DFT results

MoAl5 [R-3c] by PBEsol → resistivity from phonons at 300 K (in the basal plane) 20.60 μΩ cm, resistivity from phonons at 300 K (along c) 20.31 μΩ cm, electron-phonon coupling constant λ 0.299, electrons' mean free path at 300 K 11.59 nm
Cd2SePo [I-42d] by r²SCAN → calculated band gap 0.32 eV
CdSn [Pm-3m] by HSE06 → calculated band gap 0.00 eV
VPd7 [I4/mmm] by PBEsol → bulk modulus 211 GPa
SrSnTe2 [R-3m] by PBEsol (remark: doubtful) → static dielectric constant 30.9
In4N2PSb [Cm] by LDA (remark: doubtful: it includes the strain energy of another functional's geometry) → formation energy 0.10 eV/atom
RbYS2 [R-3m], constrained to the CsYS2 lattice by PBEsol (remark: without LO-TO splitting) → highest zone-center phonon 257 cm-1
Pb6SSe5 [C2/m] by LDA → formation energy -0.56 eV/atom
AlNbO4 [I41md], +0.75% shear strain between [001] and [100] by mBJ → calculated smallest direct gap 3.243 eV
GaWCN [P3m1] by PET-OMat-S (machine-learned potential) → formation energy 0.16 eV/atom
ordered Hf1.5Zr0.5BiP [P3m1] by PBEsol → density of states within about 0.2 eV of the Fermi level 0.262 states/eV per atom, shear modulus (Hill average) 68.78 GPa, Young's modulus (Hill average) 173.4 GPa, elastic constant C11 180.9 GPa, elastic constant C12 78.23 GPa, elastic constant C13 93.86 GPa
Cu2CdGeTe4 [I-42m] by LDA → lowest optical phonon at the zone centre (negative if imaginary) 44.70 cm⁻¹
LiZn2GaO4 [I-42m] by PBEsol → hole mass (harmonic mean over directions) 0.773 m_e, shear modulus (Hill average) 42.43 GPa, Young's modulus (Hill average) 113.4 GPa, elastic constant C11 140.2 GPa, elastic constant C12 96.12 GPa
Hf3TiC4 [P4/mmm] by PBEsol → bulk modulus 249 GPa
Rb2CdThSe4 [P2/m] by r²SCAN → hole mass (harmonic mean over directions) 0.703 m_e
magnesium monosulfide [R3m] by PBEsol (remark: without LO-TO splitting) → highest zone-center phonon 369 cm-1 [experimental value: MgS (Fm-3m): highest zone-centre phonon 240 cm⁻¹ (infrared spectroscopy)]
KLaGe2O6 [Imm2] by PBEsol → electron effective mass 0.35 m_e
Tl2Pb2S3 [C2/m], +1% biaxial strain in the (001) plane by r2SCAN+rVV10 → calculated smallest direct gap 1.108 eV
BeCd3S4 [I-42m] by PBEsol → volume 21.5 Å³/atom
ordered SrNiRuSi1.5Ge0.5 [C2], (001) biaxial strain, ε = +1.5% by r²SCAN → longest distance from Ru to its first shell of neighbours 2.423 Å, strain normal to the (001) plane -0.632 %
ordered Ge0.75Si0.25 [Pmma] by r2SCAN+SOC → volume 22.0 Å³/atom
BaCu2 [Fd-3m], constrained to the BaPd2 lattice by OFR2 → calculated band gap 0.00 eV
AgPSe [Pnma] by PBEsol → formation energy -0.03 eV/atom
ordered Sn0.75Si0.25O2 [P-4m2], P = 2.5 GPa by HSE06 → lowest optical phonon at the zone centre (negative if imaginary) -254.3 cm⁻¹
CsZnBiF6 [P312], (10-10) biaxial strain, ε = -1.5% by TASK → calculated smallest direct gap 6.634 eV
NbWS3Se [P3m1] by HSE06+D3(BJ) → formation energy -1.03 eV/atom
γ′-Ni3Al [Pm-3m], +1.6% biaxial strain in the (001) plane, other dimensions held by r²SCAN → mean distance to the nearest neighbour 2.513 Å, shortest distance from Ni to its first shell of neighbours 2.513 Å, longest distance from Ni to its first shell of neighbours 2.533 Å
RbLiCd3O4 [Cm], +1% uniaxial strain along [010], other dimensions held by evGW0@r2SCAN → calculated band gap 1.96 eV
Ba2RhVO6 [Fm-3m] by r²SCAN (remark: doubtful) → hole mass (harmonic mean over directions) 2.179 m_e
Ge3Si2C [P3m1] by GFN1-xTB (tight binding) → elastic Debye temperature 264.6 K
rock-salt ScP [Fm-3m] by LDA → formation energy -1.60 eV/atom [experimental value: formation enthalpy -343 kJ/mol (298 K, Knudsen effusion at 1767-2209 K)]
Cd2Zr3O8 [C2/m] by r²SCAN (remark: doubtful) → hole mass (harmonic mean over directions) 1.781 m_e